C51H33Cl3O4S4 (P1): theory against experiment

### Volume
| source | value | notes |
|---|---|---|
| expt. | 11.00 Å³/atom | 150 K, diffraction |
| rVV10 | 10.67 Å³/atom | calculated |
| PET-OMat-S+D3(BJ) (machine-learned potential) | 10.82 Å³/atom | calculated |
| HSE06+D3 | 10.86 Å³/atom | calculated |